Calculated properties

Experimentally, Re (P63/mmc) at ambient pressure has a C33 of 682.7 GPa (single crystal, 300 K), a C44 of 162.5 GPa (single crystal, 298 K), a Poisson's ratio of 0.26 (polycrystal, 298 K) and a transverse speed of sound of 2.89 km/s (polycrystal). Experimentally, Re (hcp, P63/mmc) at ambient pressure has a longitudinal speed of sound of 5360 m/s (293 K). Experimentally, Re (hexagonal, P63/mmc) at ambient pressure has a C13 of 195.9 GPa (single crystal, 293 K, ultrasonic). PBEsol predicts that hcp Re (at 4 GPa) has an elastic constant C13 of 256.0 GPa, an elastic constant C33 of 741.1 GPa, an elastic constant C44 of 176.4 GPa, a Poisson's ratio (Hill average) of 0.303, a longitudinal speed of sound in a polycrystal of 5.601 km/s and a transverse speed of sound in a polycrystal of 2.978 km/s.
PET-OMat-S (machine-learned potential) predicts that LiCdPS4 in I-4 has a volume of 24.3 Å³ per atom.
PBEsol predicts that silver subfluoride (Ag2F) in No. 164 has a resistivity times mean free path, ρλ (along c) of 70.19 10⁻¹⁶ Ω m².
LDA gives alpha-ZrSi in Pnma a density of states within about 0.2 eV of the Fermi level of 0.267 states/eV per atom.
Experimentally, RbLaS2 (R-3m) has a volume of 30.54 Å³/atom (293 K, diffraction). PBEsol gives RbLaS2 in No. 166 a volume of 29.7 Å³ per atom.
PBE gives CsKI2 in No. 123 an energy of mixing from KI and CsI in the Fm-3m structure of 27.18 meV/atom.
EAM (force field) predicts that CoCu2Al in No. 123 (remark: doubtful: it relaxed to a cell whose proportions differ from the given one's by over 8%) has a bulk modulus of 86 GPa.
PBEsol predicts that AgAl3 in R-3m has an elastic Debye temperature of 351.5 K.